GW (G₀W₀@PBE) gives Janus SnSSe [P3m1] a computed Eg of 1.4 eV. When SnSSe (alloy, P-3m1) is measured, the band gap is 1.59 eV (nanostructure, diffuse reflectance).

HSE06 predicts that GaScN2 [#156] (cell parameters taken from GaAlN2) has a computed Eg of 4.5 eV.

PBE0 predicts that Cu3In2GaSe6 [#115] has a computed Eg of 1.5 eV.

PBE gives Zr2SSe3 [#156] a computed Eg of 0.0 eV.

HSEsol predicts that InGaZnO4 [#160] (under biaxial strain of +0.8% in the (0001) plane) has a computed Eg of 2.7 eV. Experimentally, unstrained InGaZnO4 (R-3m) has a band gap of 3.27 eV (powder, optical gap).

LAK gives NaNiS2 [C2/c] a computed Eg of 0.0 eV.

HSEsol gives GeTiO4 [#186] a computed Eg of 6.1 eV.

PBE gives MnSbSe2I [#12] (under biaxial strain of +4.5% in the (001) plane, other dimensions fixed) a computed Eg of 0.4 eV.

PBE predicts that Pb3S2Se [#8] has a computed Eg of 0.5 eV.

LDA (VWN) predicts that TiHfO4 [#65] (cell parameters taken from GeHfO4) has a computed Eg of 2.1 eV. Experiment gives TiHfO4 (orthorhombic, Pbcn) an optical gap of 3.42 eV (film, annealed, indirect allowed transition, XPS Hf:Ti 0.38:0.62, optical absorption).

HSE06@PBE predicts that Zn2SSe [P3m1] (+2% uniaxial strain along [11-20], other dimensions held) has a computed Eg of 2.3 eV.

LDA predicts that Pb2TiSiO6 [#225] has a computed Eg of 1.7 eV.

vdW-DF-cx predicts that MgSn5O6 [#99] (under biaxial strain of -0.75% in the (001) plane) has a computed Eg of 0.4 eV.

LDA gives SnPtSe4 [P-3m1] (+1.5% uniaxial strain along [11-20], other dimensions held) a computed Eg of 0.0 eV.

PBE0 predicts that ZrSnS3Se [#156] (at 3 GPa) has a computed Eg of 1.6 eV.

PBE0@PBE predicts that SnWO5 [Pm] has a computed Eg of 2.8 eV.

HSE06@PBE predicts that Na2SiO3 [#36] (under biaxial strain of +1.2% in the (010) plane) has a computed Eg of 5.6 eV.

revTPSS predicts that MnSn2 [#140] has a computed Eg of 0.0 eV.

HSE06@PBE predicts that Ga3AlN4 [Cm] (-3% biaxial strain in the (010) plane) has a computed Eg of 3.7 eV. When Al0.25Ga0.75N (alloy, amorphous) is measured, the optical gap is 4.1 eV (film, from transmission cutoff near 300 nm, UV-visible transmission).

PBEsol gives rhombohedral NaNbO3 [#161] a computed Eg of 2.6 eV. As measured, NaNbO3 (Pbcm) has a band gap of 3.48 eV.

PBEsol gives Pb2NbTiO6 [P4/mmm] (+3.6% biaxial strain in the (110) plane) a computed Eg of 0.0 eV.

B3LYP gives Ga2AlSb3 [P3m1] a computed Eg of 1.3 eV.

r²SCAN+D3(BJ) predicts that PHF2 [#19] (at 1.5 GPa) has a computed Eg of 3.1 eV.

PBEsol+D3(BJ) gives wurtzite CdSe [P63mc] a computed Eg of 0.8 eV. As measured, it has a band gap of 1.8 eV (hexagonal).

HSEsol predicts that HfZrTi2O8 [#47] (under biaxial strain of +1% in the (001) plane) has a computed Eg of 3.2 eV.

PBEsol predicts that AlGa5As6 [P31m] has a computed Eg of 0.6 eV.

LDA gives Cd3B2Ge3C2 [#187] a computed Eg of 0.0 eV.

LAK predicts that La2FeAlO6 [#87] has a computed Eg of 1.9 eV.

LDA gives As2Sb2S3Te3 [#12] (remark: doubtful: the gap is so narrow that the bands may be crossed or inverted) a computed Eg of 0.1 eV.

HSE06 gives Ga4TeSe2S [#156] a computed Eg of 1.4 eV.

PBE0@PBE predicts that HfPtS4 [P2/m] (-1% biaxial strain in the (100) plane) has a computed Eg of 1.8 eV.

PW91 gives a sheet of HfZrTe2Se2 (-0.8% biaxial strain in its plane) a computed Eg of 0.0 eV.